Crystal, Symmetry, Case, Method, Calculated Eg (direct) [eV], experiment
ZrSiC2, P3m1, -, rSCAN, 1.111, -
zinc blende boron phosphide, F-43m, under uniaxial strain of +2% in the [111] direction, GFN1-xTB (tight binding), 2.764, "BP (F-43m): smallest direct gap = 4.25 eV (film, photo- and electroreflectance)"
TlGaPAs, R3m, -, PBEsol0, 0.827, -
BN, P-6m2, -1% biaxial strain in the (0001) plane, GW (G₀W₀@PBE), 6.235, "BN (hexagonal (layered), P63/mmc): smallest direct gap = 6.42 eV (film, 300 K, photocurrent excitation spectroscopy)"
SrMg2N2, P-3m1, "+1.6% biaxial strain in the (0001) plane, other dimensions held", HSE06+D3(BJ), 2.765, -
zinc blende beryllium sulphide, F-43m, -, HSE06@PBE, 6.825, -
GaBP2, P3m1, "(0001) biaxial strain, ε = +3.6%", GW (G₀W₀@LDA), 1.388, -
SnHfO4, Cmmm, same cell size and shape as SnGeO4, DFT (LDA), 3.147, -
sodium telluride, Fm-3m, -, DFT-HSE06, 2.882, -
rock salt lithium chloride, Fm-3m, "(110) biaxial strain, ε = -1.5%", GW (G₀W₀@PBE), 9.002, "unstrained LiCl (NaCl structure, Fm-3m): band gap = 9.5 eV (approximate value)"
rock-salt CaTe, Fm-3m, at 6 GPa, GW (G₀W₀@PBE), 3.625, -
zinc-blende InP, F-43m, -, DFT-PBE, 0.678, band gap = 1.35 eV (cubic (-43m))
rock salt strontia, Fm-3m, "-3% biaxial strain in (001), no Poisson relaxation", HSE06@PBE, 4.906, "unstrained SrO (NaCl structure, Fm-3m): smallest direct gap = 5.79 eV (2 K, at X)"
monoclinic hafnium dioxide, P21/c, -, DFT-PBEsol, 4.040, "smallest direct gap = 5.61 eV (monoclinic, powder, 300 K, diffuse reflectance)"
AlB3N4, P-43m, +3.38% shear deformation between [110] and [001], DFT-PBEsol, 3.277, -
SnSi3, Fmm2, "+1% biaxial strain in the (001) plane, other dimensions held", r2SCAN0, 1.549, -